Calculated properties

r2SCAN meta-GGA run on TiTaCN [No. 160] finished: phonon-induced electrical resistivity parallel to the basal plane at 300 K = 15.10 micro-ohm cm, phonon contribution to the c-axis resistivity at 300 K = 27.71 micro-ohm cm, λ = 0.637, electronic mean free path at T = 300 K = 4.789 nm
r2SCAN meta-GGA run on Ta4GeSi [I422], on the lattice of Hf4GeSi finished: phonon-induced electrical resistivity parallel to the basal plane at 300 K = 97.48 micro-ohm cm, phonon contribution to the c-axis resistivity at 300 K = 46.83 micro-ohm cm, λ = 0.708, electronic mean free path at T = 300 K = 2.733 nm
r2SCAN meta-GGA run on CaMgSi2Al [No. 119] finished: phonon-induced electrical resistivity parallel to the basal plane at 300 K = 41.45 micro-ohm cm, phonon contribution to the c-axis resistivity at 300 K = 16.85 micro-ohm cm, λ = 0.597, electronic mean free path at T = 300 K = 5.951 nm
r2SCAN meta-GGA run on Pt2Y2Te [No. 187], with the lattice vectors of Y2Ni2Te (remark: doubtful) finished: phonon-induced electrical resistivity parallel to the basal plane at 300 K = 78.02 micro-ohm cm, phonon contribution to the c-axis resistivity at 300 K = 429.5 micro-ohm cm, λ = 0.417, electronic mean free path at T = 300 K = 5.163 nm
DFT (PBEsol) run on SnAgMg6 [No. 123], with the lattice vectors of Mg6InSn finished: phonon-induced electrical resistivity parallel to the basal plane at 300 K = 10.95 micro-ohm cm, phonon contribution to the c-axis resistivity at 300 K = 10.24 micro-ohm cm, λ = 0.479, electronic mean free path at T = 300 K = 10.60 nm
r2SCAN meta-GGA run on TaAgZn2 [P4mm], on the lattice of TaCuZn2 finished: phonon-induced electrical resistivity parallel to the basal plane at 300 K = 7.321 micro-ohm cm, phonon contribution to the c-axis resistivity at 300 K = 11.30 micro-ohm cm, λ = 0.217, electronic mean free path at T = 300 K = 16.04 nm
r2SCAN meta-GGA run on Nb2RhSi2 [P4/mbm] finished: phonon-induced electrical resistivity parallel to the basal plane at 300 K = 80.77 micro-ohm cm, phonon contribution to the c-axis resistivity at 300 K = 76.93 micro-ohm cm, λ = 0.534, electronic mean free path at T = 300 K = 2.626 nm
DFT (PBEsol) run on HfGe [No. 194], wurtzite-type initial configuration (remark: doubtful) finished: phonon-induced electrical resistivity parallel to the basal plane at 300 K = 47.92 micro-ohm cm, phonon contribution to the c-axis resistivity at 300 K = 14.49 micro-ohm cm, λ = 0.123, electronic mean free path at T = 300 K = 24.61 nm; vs measured: HfGe (Pnma): resistivity 160 μΩ cm (polycrystal, 293 K, four-probe)
r2SCAN meta-GGA run on SnZrYC [No. 164] (remark: doubtful) finished: phonon-induced electrical resistivity parallel to the basal plane at 300 K = 31.70 micro-ohm cm, λ = 0.449, electronic mean free path at T = 300 K = 4.700 nm
r2SCAN meta-GGA run on PtTa [No. 166] finished: phonon-induced electrical resistivity parallel to the basal plane at 300 K = 8.926 micro-ohm cm, phonon contribution to the c-axis resistivity at 300 K = 23.71 micro-ohm cm, λ = 0.491, electronic mean free path at T = 300 K = 7.625 nm
DFT (PBEsol) run on Al3AuRu2 [No. 123], with the lattice vectors of Ru2CuAl3 finished: phonon-induced electrical resistivity parallel to the basal plane at 300 K = 4.894 micro-ohm cm, phonon contribution to the c-axis resistivity at 300 K = 6.859 micro-ohm cm, electronic mean free path at T = 300 K = 30.67 nm
r2SCAN meta-GGA run on Ta3Si4 [I4/mmm] finished: phonon-induced electrical resistivity parallel to the basal plane at 300 K = 11.23 micro-ohm cm, phonon contribution to the c-axis resistivity at 300 K = 61.63 micro-ohm cm, λ = 0.379, electronic mean free path at T = 300 K = 8.077 nm